First-principles data

With DFT (PBEsol), we obtain for NaBeSb in P63/mmc, hexagonal (remark: without LO-TO splitting) a highest-frequency Γ mode without LO–TO splitting of 534 cm^-1.
With DFT (PBEsol), we obtain for Ag2CO3 in P21/m (+3% biaxial strain in the (100) plane) (remark: without LO-TO splitting) a highest-frequency Γ mode without LO–TO splitting of 1482 cm^-1.
Calculations on Li6CuZn in P-6m2, hexagonal with PET-OMAD-S (machine-learned potential) (remark: without LO-TO splitting) yield a highest-frequency Γ mode without LO–TO splitting of 431 cm^-1.
With SevenNet-l3i5 (machine-learned potential), we obtain for Sn3STe2 in P-3m1, trigonal (remark: without LO-TO splitting) a highest-frequency Γ mode without LO–TO splitting of 173 cm^-1.
With AM05, we obtain for Mg2Zn3Se5 in R3m (remark: without LO-TO splitting) a highest-frequency Γ mode without LO–TO splitting of 328 cm^-1.
Calculations on a two-dimensional crystal of MoSe2 (under an in-plane biaxial strain of +1%) with LAK (remark: without LO-TO splitting) yield a highest-frequency Γ mode without LO–TO splitting of 345 cm^-1.
With DFT (PBE), we obtain for CsCl-type CsBr in Pm-3m, cubic (remark: without LO-TO splitting) a highest-frequency Γ mode without LO–TO splitting of 55 cm^-1. In the lab, it shows a highest zone-centre phonon of 76.39 cm⁻¹ (measured phonon dispersion).
Calculations on Ge3Si in P-4m2 (-0.75% uniaxial strain along [100]) with GFN1-xTB (tight binding) (remark: without LO-TO splitting) yield a highest-frequency Γ mode without LO–TO splitting of 323 cm^-1.
Calculations on a two-dimensional crystal of PtTe2 with PET-MAD-S 1.6+D3(BJ) (machine-learned potential) (remark: without LO-TO splitting) yield a highest-frequency Γ mode without LO–TO splitting of 176 cm^-1.
With MACE-MPA-0 (machine-learned potential), we obtain for SnCd3Se2Te2 in C2/m, monoclinic (remark: without LO-TO splitting) a highest-frequency Γ mode without LO–TO splitting of 131 cm^-1.
Calculations on argutite (GeO2) (under uniaxial strain of -3.6% in the [001] direction, other dimensions fixed) with DFT (PBEsol) (remark: without LO-TO splitting) yield a highest-frequency Γ mode without LO–TO splitting of 859 cm^-1. Experiment gives unstrained GeO2 (rutile-type, P42/mnm) a highest zone-centre phonon of 873 cm⁻¹ (300 K, micro-Raman spectroscopy).
With DFT (PBE), we obtain for NaFeAs in P4/nmm, tetragonal (uniaxial strain ε = -1% along [001]) (remark: doubtful; without LO-TO splitting) a highest-frequency Γ mode without LO–TO splitting of 297 cm^-1. Experiment gives unstrained NaFeAs (P4/nmm) a highest zone-centre phonon of 281 cm⁻¹ (single crystal, polarised Raman scattering).